DFT results

| Compound | Space group | Case | Method | Remark | Result | measured |
|---|---|---|---|---|---|---|
| ordered Hf0.5Ti0.5B | R-3m | - | PET-OMAD-S (machine-learned potential) | - | elastic constant C44 128.0 GPa; Poisson's ratio (Hill average) 0.280; longitudinal speed of sound in a polycrystal 5.578 km/s; transverse speed of sound in a polycrystal 3.082 km/s; elastic Debye temperature 440.1 K | - |
| CdSnAs2 | R-3m | - | r2SCAN+D3(BJ) | - | longitudinal speed of sound in a polycrystal 4.097 km/s; transverse speed of sound in a polycrystal 2.126 km/s; elastic Debye temperature 251.4 K | CdSnAs2 (I-42d): transverse speed of sound 2.06 km/s; CdSnAs2 (chalcopyrite, I-42d): Debye temperature 234 K (calorimetric, 0 K value, low-temperature specific heat) |
| HfIr2NiSi4 | Pm | +0.8% (010) biaxial strain | PET-MAD-S 1.6 (machine-learned potential) | - | volume 14.6 Å³/atom | - |
| BaSrMn2O6 | P-6m2 | +2.4% uniaxial strain along [1-100] | MACE-MPA-0 (machine-learned potential) | not the ground state | energy relative to the unstrained cell 3.075 meV/atom; uniaxial stress, positive in tension 2.894 GPa | - |
| zinc-blende BP | F-43m | -1.5% uniaxial strain along [111], other dimensions held | DFT-PBEsol | - | mean distance to the nearest neighbour 1.936 Å; shortest distance from P to its first shell of neighbours 1.936 Å; longest distance from P to its first shell of neighbours 1.952 Å | - |
| Li2TaSbO6 | R3 | +2.4% biaxial strain in the (11-20) plane, other dimensions held | DFT-PBEsol | doubtful | mean electron mass 0.64 m_e | - |
| GeTiO4 | Cmmm | - | DFT-PBE | doubtful | static permittivity 148.2 | - |
| CuAl5 | P-3m1 | uniaxial strain ε = -1.5% along [0001] | EAM (force field) | without LO-TO splitting | top optical phonon 294 cm-1 | - |
| zinc-blende InSb | F-43m | +1.5% biaxial strain in the (001) plane | PET-OMat-S (machine-learned potential) | without LO-TO splitting | top optical phonon 158 cm-1 | unstrained InSb (F-43m): highest zone-centre phonon 179.5 cm⁻¹ (300 K, THz-TDS and far-FTIR reflectivity) |
| ZrTaNbN3 | Imm2 | +2.4% (001) biaxial strain | DFT-r2SCAN | - | volume 11.4 Å³/atom | - |
| Ag2CuAl | Pmm2 | - | DFT-PBE | - | volume 15.7 Å³/atom | - |
| LuBiAl2O6 | Fm-3m | in the LuYAl2O6 lattice | DFT-r2SCAN | - | calculated band gap 3.11 eV | - |
| La4HfZr2O12 | R-3 | uniaxial strain ε = +2% along [11-20] | DFT-PBEsol | - | calculated band gap 3.92 eV | - |
| Ni3Cu3Sn2 | R-3m | under 10 GPa | DFT-PBE | - | density of states within about 0.2 eV of the Fermi level 0.432 states/eV per atom | - |
| ordered Hf0.25Zr0.75S2 | P1 | - | DFT-PBE | - | hole mass (harmonic mean over directions) 0.468 m_e | - |
| Al3B3N5As | Cm | - | DFT-PBEsol | - | lattice constant a 12.44 Å; lattice constant b 3.051 Å; lattice constant c 7.099 Å; density 3.413 g/cm³; mean distance to the nearest neighbour 1.642 Å; β of the conventional cell 111.1 ° | - |
| HfNb3O8 | Cm | in the HfTi3O8 lattice | DFT-PBEsol | - | density of states within about 0.4 eV of the Fermi level 0.337 states/eV per atom | - |
| ordered Ga0.5Al0.5As0.5Sb0.5 | R3m | - | PET-OMat-S (machine-learned potential) | - | elastic constant C44 28.62 GPa | - |
| RuNiGa2 | P4/mmm | +3% [100]/[001] shear strain | DFT (LDA) | - | mean distance to the nearest neighbour 2.489 Å; shortest distance from Ni to its first shell of neighbours 2.476 Å; longest distance from Ni to its first shell of neighbours 2.971 Å | - |
| willemite-II Si3N4 | I-43d | - | GLLB-SC | doubtful | hole mass (harmonic mean over directions) 1.562 m_e | - |
| ordered Mg0.5Zn0.5B2C2 | P2/m | - | HSE06@PBE | - | calculated smallest direct gap 1.801 eV | - |
| Sr2La2Cr4O11 | Cmmm | - | PBE+U | - | energy of formation -2.91 eV/atom | - |
| rutile MnF2 | P42/mnm | - | DFT-PBE | - | largest spin moment on one atom 4.419 μB | ordered moment 5 μB (rutile, for Mn) |
| ordered LiTa0.5Nb0.5O3 | R-3 | +1.5% axial strain along [1-100] at fixed cross-section | DFT-PBE | - | mean distance to the nearest neighbour 2.005 Å; shortest distance from O to its first shell of neighbours 1.993 Å; longest distance from O to its first shell of neighbours 2.047 Å | - |
| ordered W0.5Mo0.5S1.5Te0.5 | P3m1 | -1.5% (0001) biaxial strain | PBE+D3(BJ) | - | calculated band gap 0.53 eV | - |
| InGa2N2As | Cm | - | PET-MAD-S 1.6 (machine-learned potential) | - | shear modulus (Hill average) 56.98 GPa; Young's modulus (Hill average) 147.3 GPa; Poisson's ratio (Hill average) 0.292; Vickers hardness (empirical estimate) 8.604 GPa; longitudinal speed of sound in a polycrystal 5.595 km/s; transverse speed of sound in a polycrystal 3.030 km/s | - |
| ordered Mg0.25Cd0.375Hg0.375Se | P222 | - | GLLB-SC | - | mean electron mass 0.10 m_e | - |
| WTaCN | Pm | +3% (001) biaxial strain | DFT-r2SCAN | - | density of states within about 0.4 eV of the Fermi level 0.312 states/eV per atom; energy relative to the unstrained cell 42.70 meV/atom; mean in-plane stress, positive in tension 19.96 GPa | - |
| ordered Sc0.5Al0.5BN2 | P1 | ordered, space group P1, 67% unlike pairs | MACE-MPA-0 (machine-learned potential) | doubtful: the cells may differ in a second way, such as a distortion that only some of them made, so their differences needn't come from the stated change | energy of formation -1.30 eV/atom | - |
| InGaAsSb | R3m | at 6 GPa | DFT-PBE | doubtful: the gap is so narrow that the bands may be crossed or inverted | calculated band gap 0.07 eV | - |
| CdScInO4 | R3m | - | DFT-PBE | doubtful | hole mass (harmonic mean over directions) 2.378 m_e | - |
| ordered Hf0.25Ti0.75Si0.5Ge0.5 | Pmmm | - | DFT-r2SCAN | - | volume 16.0 Å³/atom | - |